1. tetragonal ZrO2(100) surface, 3.6 Å thin film: HSE06@PBE theoretical direct gap E_g,dir 5.518 eV; vs expt.: ZrO2 (tetragonal, P42/nmc): smallest direct gap 5.87 eV (film, nanostructure, 5 nm layers in Al2O3 nanolaminate, Al2O3 absorption subtracted, optical transmission and reflection)
2. In2AlP2As (P3m1), (11-20) surface, 4.2 Å film: PBE0@PBE theoretical direct gap E_g,dir 3.342 eV
3. GaAlSbAs (R3m), (11-20) surface, 4.2 Å film: HSEsol theoretical direct gap E_g,dir 2.230 eV
4. Ga3PAsSb(11-20) surface (No. 156), 8.1 Å thin film: DFT (LDA) theoretical direct gap E_g,dir 1.146 eV
5. InAlGaAs3(110) surface (No. 20), 16.5 Å thin film: HSE06@PBE theoretical direct gap E_g,dir 0.775 eV
6. WS2 (No. 194), two-dimensional crystal, 1 layer thick: DFT (r2SCAN) theoretical direct gap E_g,dir 2.050 eV; vs expt.: bulk WS2 (P63/mmc): smallest direct gap 1.98 eV (300 K, A exciton transition energy, exciton binding not added)
7. YNbO4(010) surface (No. 13), 10.8 Å thin film: hybrid DFT (HSE06) theoretical direct gap E_g,dir 4.882 eV; vs expt.: bulk YNbO4 (C2/c): optical gap 4.3 eV (luminescence excitation spectrum)
8. Li2GeO3(110) surface (No. 36), 4.8 Å thin film: DFT (PBE) theoretical direct gap E_g,dir 3.461 eV; vs expt.: bulk Li2GeO3 (Cmc21): optical gap 6.0 eV
9. MgGeP2(010) surface (No. 33), 8.2 Å thin film: hybrid DFT (HSE06) theoretical direct gap E_g,dir 2.339 eV; vs expt.: bulk MgGeP2 (sphalerite, F-43m): band gap 2.0 eV
10. BeZn3S3Se(11-20) surface (No. 156), 9.4 Å thin film: HSE03 theoretical direct gap E_g,dir 3.435 eV
11. In5GaTe3Se3 (No. 8), two-dimensional crystal, 1 layer thick: PBE0@PBE theoretical direct gap E_g,dir 2.904 eV
12. ZrTiO4(001) surface (No. 12), 12.9 Å thin film: AM05 theoretical direct gap E_g,dir 2.995 eV; vs expt.: bulk ZrTiO4 (alloy, Pbcn): band gap 3.65 eV (diffuse reflectance at room temperature)